Calculated properties

Crystal  Symmetry  Case  Functional  Remark  Result  experiment
CoAuSn2  P-3m1  Cu dopant on an Au site, 16.7% Cu doping  r2SCAN meta-GGA  -  DOS near EF (about ±0.4 eV) 0.551 states/eV per atom  -
MgMnSn  P4/nmm  As substituting for Sn, 1 in 8  GGA-PBEsol  -  DOS near EF (about ±0.4 eV) 0.587 states/eV per atom; spin polarization near EF -19.37 %; net spin magnetisation per cell 17.34 Bohr magnetons; largest atomic spin magnetic moment 2.377 Bohr magnetons  -
CaPd3Bi  Imma  -  HSEsol  -  DOS near EF (about ±0.4 eV) 0.306 states/eV per atom  -
IrAl3  P63/mmc  -  LAK  -  DOS near EF (about ±0.4 eV) 0.194 states/eV per atom  -
HfPdZn4  P6/mmm  -  r²SCAN+D3(BJ)+SOC  -  DOS near EF (about ±0.4 eV) 0.314 states/eV per atom  -
TiNb2Ru4Al  R-3m  -  r²SCAN+SOC  -  DOS near EF (about ±0.4 eV) 0.516 states/eV per atom  -
Ta2Pd9Ni  P4/mmm  neutral antisite Ni on the Ta sublattice, simulation box of 48 atoms  GGA-PBEsol  doubtful  DOS near EF (about ±0.4 eV) 0.806 states/eV per atom; spin polarization near EF -19.80 %; net spin magnetisation per cell 3.413 Bohr magnetons; largest atomic spin magnetic moment 0.832 Bohr magnetons  -
MgLa2Ni3Sb4  P-4m2  neutral antisite Ni on the Sb sublattice (site 3 of 3), simulation box of 30 atoms  r2SCAN meta-GGA  -  DOS near EF (about ±0.4 eV) 0.445 states/eV per atom  -
MnFeAl2  Cmcm  -  GGA-PBEsol  -  DOS near EF (about ±0.4 eV) 0.907 states/eV per atom; spin polarization near EF -66.37 %; largest atomic spin magnetic moment 2.089 Bohr magnetons  -
La2Ni3Zn5  P-4m2  -  r2SCAN meta-GGA  -  DOS near EF (about ±0.4 eV) 0.643 states/eV per atom  -
Ti3VCN3  R3m  P substituting for N (site 2 of 3), 1 in 12  HSE06 hybrid DFT  -  DOS near EF (about ±0.4 eV) 0.293 states/eV per atom  -
Pt2Pd12CdAg  I4/mmm  -  r²SCAN-L  -  DOS near EF (about ±0.4 eV) 1.401 states/eV per atom  -
famatinite (Cu3SbS4)  -  Nb dopant on a Sb site, site fraction 1/4  r²SCAN+rVV10  doubtful: the average over energy may be far from the value at the Fermi level itself, and can even change the other way  DOS near EF (about ±0.4 eV) 0.226 states/eV per atom  -
Hf4InGaN2  P-6m2  P substituting for N, 1 in 8  r2SCAN meta-GGA  -  DOS near EF (about ±0.4 eV) 0.320 states/eV per atom  -
gamma′-Ni3Al  Pm-3m  -  DFT-LDA  -  DOS near EF (about ±0.4 eV) 1.091 states/eV per atom; largest atomic spin magnetic moment 0.000 Bohr magnetons; spin polarization near EF -25.25 %  ordered moment = 0.075 μB (cubic Cu3Au type (L1_2), for Ni, magnetisation)
Zr2Pd9Al  P4/mmm  Sc substituting for Zr, 1 in 4  mBEEF  -  DOS near EF (about ±0.4 eV) 0.463 states/eV per atom  -